Calculated properties

orthorhombic SrZrO3 in #62 was studied in HSE06@PBE, where its calculated smallest direct gap equals 5.746 eV.
alpha-CsSnI3 in Pm-3m (+1.6% uniaxial strain along [001]) was studied in GW (G0W0 from PBE), where its calculated smallest direct gap equals 0.782 eV.
Within DFT-LDA, 8H-ZnS in #186 is found to have a calculated smallest direct gap of 2.393 eV. Experimentally, it has a band gap of 3.83 eV (8H).
rhombohedral ordered Mg0.5Zn0.5O in #160 (-1.5% isotropic strain within the (10-10) plane) was studied in HSE06@PBE, where its calculated smallest direct gap equals 3.464 eV. Measurements on Mg0.5Zn0.5O (alloy, P63mc) find a band gap of 4.5 eV (film).
Mo4S7Se in P3m1 was studied in PBE+D3(BJ), where its calculated smallest direct gap equals 1.258 eV.
A 2D sheet of GeS was studied in HSE06@PBE, where its calculated smallest direct gap equals 2.000 eV.
Within r²SCAN+D3(BJ), rhombohedral Sb2SSeTe in #160 is found to have a calculated smallest direct gap of 0.633 eV.
Within r2SCAN meta-GGA, a 2D sheet of ordered Sn0.5Si0.5F4 is found to have a calculated smallest direct gap of 5.084 eV.
Within PBEsol+U, tetragonal BaTiO2S in #123 (P = 5 GPa) is found to have a calculated smallest direct gap of 1.175 eV.
Within r2SCAN meta-GGA, cubic ordered K1.5Li0.5O in #224 is found to have a calculated smallest direct gap of 2.058 eV.
tetragonal MgPb3O4 in #107 (+1.5% isotropic strain within the (001) plane) was studied in GLLB-SC, where its calculated smallest direct gap equals 4.143 eV.
Within PBE+D3, MgCaO2 in R-3m is found to have a calculated smallest direct gap of 4.487 eV.
trigonal ordered Ge0.25Si0.75 in #156 (+1.6% axial strain along [0001] at fixed cross-section) was studied in PBE0@PBE, where its calculated smallest direct gap equals 1.921 eV.
Within PBE0@PBE, rhombohedral Ge2O3H2 in #148 is found to have a calculated smallest direct gap of 7.158 eV.
PtS in P42/mmc (+0.5% biaxial strain in the (100) plane) was studied in GW (G0W0 from PBE), where its calculated smallest direct gap equals 1.148 eV. Experiment gives unstrained PtS (tetragonal, B17, P42/mmc) an optical gap of 0.8 eV (polycrystal).
Within r2SCAN meta-GGA, LiF is found to have a calculated smallest direct gap of 10.01 eV. In experiments on it, the band gap is 13.6 eV (direct, at zone centre).
Within BLYP, orthorhombic SrLuCuS3 in #63 is found to have a calculated smallest direct gap of 1.656 eV.
Within HSE06@PBE, triclinic Na5H7Se4O18 in #2 (-1.2% isotropic strain within the (010) plane) is found to have a calculated smallest direct gap of 5.653 eV.
Within PBE0@PBE, Ba3ZrPb2O9 in P-3m1 is found to have a calculated smallest direct gap of 3.055 eV.
Within HSE06@PBE, monoclinic InAlO3 in #9 (+3% axial strain along [010] at fixed cross-section) is found to have a calculated smallest direct gap of 3.790 eV.
Within PW91, CuPt-ordered In0.5Al0.5P in #160 (biaxially strained by -3.6% in the (0001) plane, cell otherwise fixed) is found to have a calculated smallest direct gap of 2.026 eV. When In0.5Al0.5P (zincblende random alloy, F-43m) is measured, the smallest direct gap is 2.6 eV (film, low-temperature optical absorption).
Within optB88-vdW, tetragonal ordered Zr0.5Hf0.5S2 in #115 is found to have a calculated smallest direct gap of 0.828 eV.
cubic ordered Mg0.5Zn0.5Al2O4 in #216 was studied in GGA-PBE, where its calculated smallest direct gap equals 4.309 eV.
Within HSE06+D3(BJ), delafossite LaCuO2 in R-3m (+1.5% biaxial strain in the (0001) plane, other dimensions held) (remark: doubtful: the step to a band edge, which was taken from another method's bands, may not hold here) is found to have a calculated smallest direct gap of 4.111 eV.
rhombohedral Ca2NCl in #166 (-3% axial strain along [0001] at fixed cross-section) was studied in PBE+D3(BJ), where its calculated smallest direct gap equals 2.314 eV.
tetragonal AuCl in #138 was studied in DFT-LDA, where its calculated smallest direct gap equals 1.661 eV.
Within PBE0, monoclinic Ca4PTaS8 in #12 is found to have a calculated smallest direct gap of 0.926 eV.
trigonal ordered PbSe0.5Te0.5 in #156 was studied in r2SCAN meta-GGA, where its calculated smallest direct gap equals 1.337 eV. Experimentally, PbSe0.5Te0.5 (alloy, Fm-3m) has a band gap of 0.3 eV (300 K, optical gap).
Within GW (G0W0 from PBEsol), cubic BaTiO3 is found to have a calculated smallest direct gap of 3.252 eV. When BaTiO3 (Pm-3m) is measured, the band gap is 3.41 eV (thermal gap from high-temperature equilibrium conductivity (above 600 C), conductivity minimum vs PO2).
Within r²SCAN+rVV10, tetragonal AlTaO4 in #119 (at the lattice parameters of ScTaO4) is found to have a calculated smallest direct gap of 2.913 eV.
trigonal K2PdC2 in #164 was studied in HSE06@PBE, where its calculated smallest direct gap equals 2.366 eV. Experiment gives K2PdC2 (P-3m1) a smallest direct gap of 2.55 eV (powder, diffuse reflectance).
Within HSEsol, Ba2ZrTiO6 in Amm2 (-1% biaxial strain in the (100) plane) is found to have a calculated smallest direct gap of 4.557 eV.